Simulation summary

1. Cd₃Mg₂S₅ (R-3m), +2% biaxial strain in the (10-10) plane: DFT-PBEsol (remark: doubtful) average high-frequency dielectric constant 7.593, polarization-averaged long-wavelength refractive index 2.756
2. HfTiNi4 (F-43m): MS1 mean atomic volume 12.7 Å3/atom
3. TiSi3C4 (R3m): DFT-PBEsol calculated smallest direct gap 1.539 eV
4. AgAlS2 (P3m1): DFT-r2SCAN lattice parameter a 3.517 Å, c 6.853 Å, density 4.502 g/cm3, average nearest-neighbor distance 2.412 Å; vs experiment: a = 3.5, c = 6.84 Å (diffraction); AgAlS2 (chalcopyrite, I-42d): density 3.94 g/cm³
5. BeMgGeTe4 (I-4): DFT-HSE06 lowest q = 0 optical phonon frequency ν_opt (minus sign if imaginary) 58.41 1/cm
6. ScZrSnN (P-3m1): DFT-r2SCAN ρph(300 K) in the ab plane 16.70 μΩ cm, phonon-induced electrical resistivity in the c direction at 300 K 53.39 μΩ cm, electron-phonon coupling strength λ 0.330, mean free path of electrons at 300 K 8.179 nm
7. Al₃Pd₂Y (P6/mmm), -1.5% biaxial strain in the (10-10) plane: PET-OMat-S (machine-learned potential) mean atomic volume 17.4 Å3/atom
8. AlLa₂OSr (P4/mmm): DFT-r2SCAN lattice parameter a 5.064 Å, c 5.081 Å, density 5.204 g/cm3, average nearest-neighbor distance 2.744 Å
9. As₅Ga₃In₃Sb (Pmm2): PET-OMAD-S (machine-learned potential) (remark: without LO-TO splitting) maximum zone-center phonon frequency (no LO-TO splitting) 235 1/cm
10. PdRuSi₂ (P4/mmm): PET-OMAD-S (machine-learned potential) lowest q = 0 optical phonon frequency ν_opt (minus sign if imaginary) 56.03 1/cm
11. Pt₅S₃Se₅Te₂ (P3m1), at 6 GPa: rVV10 calculated bandgap 0.00 eV
12. AlB₂N₃ (Cm), at 2.5 GPa: rev-vdW-DF2 (remark: without LO-TO splitting) maximum zone-center phonon frequency (no LO-TO splitting) 1302 1/cm
13. S₄TiZr (P2/m): r²SCAN+D3(BJ) (remark: without LO-TO splitting) maximum zone-center phonon frequency (no LO-TO splitting) 355 1/cm
14. 2H-Te₂V: rVV10 total magnetic moment per atom 0.30 μB per atom
15. CsRbLi2Te2 (P4mm): SevenNet-l3i5 (machine-learned potential) ΔEf -1.07 eV/atom
16. AgAlGeS₄ (I-4): MACE-MPA-0 (machine-learned potential) G_VRH 17.40 GPa, Hill Young's modulus EH 44.68 GPa, c11 53.52 GPa, c12 21.21 GPa, c13 28.91 GPa, c33 45.06 GPa